DFT (PBEsol) run on B2 MgAg (Pm-3m, #221), at a pressure of 4 GPa finished: volume = 16.8 Å³/atom; vs lab value: MgAg (Pm-3m) at ambient pressure: volume 16.85 Å³/atom (diffraction)